Within DFT-PBEsol, Cu$_{3}$Sn$_{4}$ in #12 is found to have a Debye temperature from elastic constants of 227.4 K. S$_{6}$SnTiZr in #8 was studied in vdW-DF2, where its atomic volume equals 24.3 A^3/atom. Within DFT-PBEsol, AlAs$_{3}$GaIn in #20 is found to have an atomic volume of 24.4 A^3/atom. Within r²SCAN+D3(BJ)-ATM+SOC, BGa$_{2}$InP$_{4}$ in #8 is found to have a formation energy per atom of -0.27 eV/atom. CdPb$_{3}$Te$_{4}$ in #47 was studied in DFT-HSE06, where its atomic volume equals 32.9 A^3/atom. BaGa$_{2}$PtZn in #119 was studied in DFT-PBEsol (remark: without LO-TO splitting), where its maximum zone-center phonon frequency (no LO-TO splitting) equals 195 cm⁻¹. Al$_{8}$As$_{7}$Sb in #115 was studied in DFT-r2SCAN, where its formation energy per atom equals -0.57 eV/atom. Within DFT-HSE06, AgCaPd in #74 (fixed CaPdCu cell) is found to have a D(E) averaged from about 0.2 eV below to about 0.2 eV above E$_{F}$ of 0.254 states/eV per atom. Z-phase TaCrN in P4/nmm was studied in r²SCAN+SOC, where its D(E) averaged from about 0.2 eV below to about 0.2 eV above E$_{F}$ equals 0.339 states/eV per atom. Within PBEsol+U, Mn3HgTe4 in P1 (+3% uniaxial strain along [010]) is found to have a calculated band gap E$_{g}$ of 1.04 eV. Al$_{2}$GaN$_{3}$ in #71 (at p = 6 GPa) was studied in DFT-PBEsol (remark: without LO-TO splitting), where its maximum zone-center phonon frequency (no LO-TO splitting) equals 665 cm⁻¹. Within DFT-PBEsol, Ba$_{3}$OS$_{2}$ in #164 is found to have an elastic constant C$_{13}$ of 37.19 GPa, an elastic constant C$_{33}$ of 83.75 GPa, an elastic constant C$_{44}$ of 35.92 GPa, a Poisson's ratio ν$_{H}$ in the Hill approximation of 0.297, an aggregate compressional wave velocity V$_{P}$ of 4.163 km s⁻¹ and a transverse sound velocity v$_{t}$ of the polycrystalline aggregate of 2.238 km s⁻¹. Au$_{2}$CuNiSn$_{2}$ in #71 was studied in rev-vdW-DF2, where its calculated band gap E$_{g}$ equals 0.00 eV. LaRuSi in #129 was studied in HISS, where its atomic volume equals 21.6 A^3/atom. Experimentally, LaRuSi (P4/nmm) has a volume of 20.92 Å³/atom (diffraction). Within DFT-r2SCAN, CaGe$_{4}$O$_{9}$ in #5 (+0.5% equibiaxial strain in (010)) is found to have a unit cell dimension a of 7.244 Å, a b of 11.07 Å, a unit cell dimension c of 4.739 Å, a calculated density of 4.621 g/cm3, an average nearest-neighbour interatomic distance of 1.804 Å and a minimum first-shell distance around Ca of 2.385 Å. In the lab, unstrained CaGe4O9 (hexagonal) shows a density of 4.61 g/cm³. Within DFT-PBEsol, AlCTi$_{2}$ in #166 (-1.5% biaxial strain in (11$\bar{2}$0), no Poisson relaxation) is found to have a frequency of the lowest Γ-point optical mode (negative values denote imaginary frequencies) of 188.6 cm⁻¹. Within WC, AgAlIn2 in Amm2 is found to have a D(E) averaged from about 0.2 eV below to about 0.2 eV above E$_{F}$ of 0.387 states/eV per atom and an average electron speed at the Fermi level of 10.67 10⁵ m/s. Al$_{3}$InPSb$_{3}$ in #160 ([11$\bar{2}$0] axis strained uniaxially by -2%) was studied in DFT-r2SCAN, where its frequency of the lowest Γ-point optical mode (negative values denote imaginary frequencies) equals 41.49 cm⁻¹. MoO$_{6}$Zn$_{3}$ in #146 (-1% equibiaxial strain in (0001)) was studied in DFT-r2SCAN, where its strain-induced change in total energy equals 1.982 meV atom⁻¹ and its average in-plane normal stress (+ tensile, − compressive) equals -2.995 GPa. Cd$_{3}$Mg$_{3}$Se$_{5}$Te in #156 ([0001] axis strained uniaxially by -2.4%) was studied in DFT-r2SCAN, where its frequency of the lowest Γ-point optical mode (negative values denote imaginary frequencies) equals 21.69 cm⁻¹. Within PET-MAD-S 1.6 (machine-learned potential), Cd4HgTe5 in Imm2 is found to have an atomic volume of 35.3 A^3/atom. Within DFT-PBEsol, PbTa2O6 in P4/mmm (+0.75% uniaxial strain along [001]) is found to have a frequency of the lowest Γ-point optical mode (negative values denote imaginary frequencies) of -42.04 cm⁻¹, a direction-averaged optical dielectric constant of 6.082, a direction-averaged n(0) of 2.466 and a birefringence (n$_{e}$ − n$_{o}$) of -0.079. Al$_{2}$BaBi$_{2}$O$_{7}$ in #155 (-1.5% equibiaxial strain in (0001)) was studied in DFT-HSE06, where its unit cell dimension a equals 5.441 Å, its unit cell dimension c equals 24.52 Å, its calculated density equals 5.716 g/cm3, its average nearest-neighbour interatomic distance equals 1.884 Å, its minimum first-shell distance around Bi equals 2.052 Å and its largest Bi–ligand distance in the first coordination shell equals 2.052 Å. CGe$_{3}$Si$_{2}$ in #44 (at p = 20 GPa) was studied in DFT (LDA), where its atomic volume equals 14.9 A^3/atom.